DFT results

LaSeF (P6̄m2) | HSE06 hybrid DFT | calculated bandgap: 2.16 eV [experiment: LaSeF (P4/nmm): band gap = 2.2 eV]
AlIn₃As₄ (R3m) | HSE06 hybrid DFT | calculated bandgap: 0.78 eV